* cubic GaY₃N in Pm-3m, +1.6% axial strain in the [001] direction: r2SCAN+SOC cell volume per atom 21 Å³/atom
* thortveitite-type scandium pyrosilicate: DFT-LDA cell volume per atom 11 Å³/atom [measured: volume = 11.47 Å³/atom (diffraction)]
* TaTi2Al4 in I4/mmm: MS0 cell volume per atom 16 Å³/atom
* rutile stannic oxide, +1.5% (100) biaxial strain: DFT (PBEsol) cell volume per atom 12 Å³/atom [measured: unstrained SnO2 (P42/mnm): volume = 11.92 Å³/atom (diffraction)]
* V3Ta2NbC6 in P4mm: hybrid DFT (HSE06) cell volume per atom 10 Å³/atom
* Ba2PdCuP2 in P-6m2: DFT (r2SCAN) cell volume per atom 24 Å³/atom
* rhombohedral In₄Te₂SeS in R3m: vdW-DF-C09 cell volume per atom 31 Å³/atom
* triclinic TiCu₂BaTe₃Se in P1: DFT (PBEsol) cell volume per atom 29 Å³/atom
* rhombohedral Ga₃AlNbZr in R3m: hybrid DFT (HSE06) cell volume per atom 16 Å³/atom
* tetragonal Zn₂AuTi₃ in P4mm: DFT (PBEsol) cell volume per atom 16 Å³/atom
* orthorhombic AgCNS in Pnnm, -0.75% (001) biaxial strain: DFT (r2SCAN) cell volume per atom 20 Å³/atom [measured: unstrained AgCNS (Pnnm): volume = 20.16 Å³/atom (diffraction)]
* tetragonal Zn₃AuPt₂ in P4/mmm, 1.5 GPa: r2SCAN+D3(BJ)-ATM cell volume per atom 14 Å³/atom